Computed values

Crystal	Symmetry	System	experiment	Theory	Remark	Result
RuAsSe	P2₁/c	-	-	an independent-particle absorption spectrum (r²SCAN+rVV10, shifted to HSE06's gap)	-	theoretical maximum solar cell efficiency for a film 100 nm thick 18.5 %; Δn at 589 nm 0.691; refractive index at a wavelength of 589 nm 4.74; calculated blueshift of the optical absorption onset from the electronic band gap 0.43 eV
Al₅Cu₁₂Ca₂	R-3m	-	-	r²SCAN, from the optical spectrum	-	Drude plasma frequency 4.24 eV
magnesium metaborate (MgB₂O₄)	Pbcn	-	-	DFT-HSE06	-	total magnetic moment per atom 0.00 μ_B/atom
lead monoselenide (PbSe)	Cmcm	-	PbSe (Fm-3m): volume = 28.67 Å³/atom (298 K, diffraction)	DFT-r2SCAN	-	average volume per atom 29.4 A^3/atom
NbTiS₂	P-6m2	-	-	DFT-r2SCAN	-	ρ_calc 5.59 g/cc; decomposition energy (negative if stable) 32 meV per atom; cohesive energy 5.62 eV atom⁻¹; N(EF) 0.59 per eV per atom
VTlLiCsO₄	Cmc2₁	-	-	r²SCAN+rVV10	-	ρ_calc 5.41 g/cc; decomposition energy (negative if stable) 29 meV per atom; cohesive energy 4.85 eV atom⁻¹
Ti₃BeN₄	R3m	-	-	r²SCAN+rVV10	-	ρ_calc 4.74 g/cc; cohesive energy 6.47 eV atom⁻¹; N(EF) 0.27 per eV per atom
Ta3Sb	Pm-3n	-	-	DFT-r2SCAN	-	E_f -0.16 eV atom⁻¹
SnKAs	P6₃mc	-	-	r²SCAN+rVV10	-	mh* along the heaviest direction 1.77 m₀; energy separation to the next band at the valence band maximum 0.82 eV; minimum energy separation to the next conduction band for states near the CBM 0.57 eV; minimum splitting between the top two valence bands near the VBM 0.68 eV; max(me*, mh*) over all directions 1.77 m₀
NiScPH	P3m1	-	-	DFT-r2SCAN	-	E_f -1.00 eV atom⁻¹
K5Pd2As2	Cmcm	-	-	r²SCAN+rVV10	-	decomposition energy (negative if stable) 12 meV per atom; N(EF) 0.33 per eV per atom
Si₂CN₂H₂	Aea2	-	-	r²SCAN+D4	-	total magnetic moment per atom 0.00 μ_B/atom
Zn₃Ge₂Te₅	P3m1	-	-	r²SCAN+rVV10	-	frequency of the lowest-lying optic mode at the zone centre 25 1/cm; wavenumber of the highest vibrational mode at the Brillouin zone center with TO–LO splitting 203 1/cm; average frequency of the IR-active modes 37 1/cm
ordered RbBr₀.₅Cl₂.₅	R-3m	-	-	DD-r²SCANH with spin-orbit coupling	-	calculated energy gap 4.85 eV
Ag₃KO₄	Pm-3n	-	-	DFT-r2SCAN	-	average volume per atom 13.4 A^3/atom
rubidium molybdenyl iodate (RbMoO₃(IO₃))	Pna2₁	-	band gap = 3.1 eV (approximate)	DFT-HSE06	-	calculated energy gap 3.75 eV
ZrGe₂F₆	C2/m	-	-	r²SCAN+D4	-	total magnetic moment per atom 0.00 μ_B/atom
pyrochlore Ta₂Hg₂O₇	-	share: 16	band gap = 1.8 eV (n-type electrode)	PBE0 with 16% exact exchange	-	Eg (PBE0, α = 16%) 1.98 eV
2H epsilon-gallium monoselenide	-	-	-	r²SCAN+D4	-	electron effective mass averaged in the layer plane 0.20 m₀
wurtzite-stannite CdCu₂SiSe₄	-	-	-	r²SCAN, averaged at 300 K	-	average hole effective mass 0.83 m₀
Cs2CdO2	I4/mmm	-	-	r²SCAN+rVV10	-	average volume per atom 27.4 A^3/atom
Ti₂CeO₆	P-31m	-	-	r²SCAN, of the electrons alone, at long wavelengths	-	refractive index 2.545; optical birefringence 0.094
SnSrK	P6₃/mmc	-	-	r²SCAN+rVV10	-	average volume per atom 36.7 A^3/atom
TiGe₂O₆	C2	-	-	DFT-r2SCAN	without LO-TO splitting	ω_max(Γ) 966 1/cm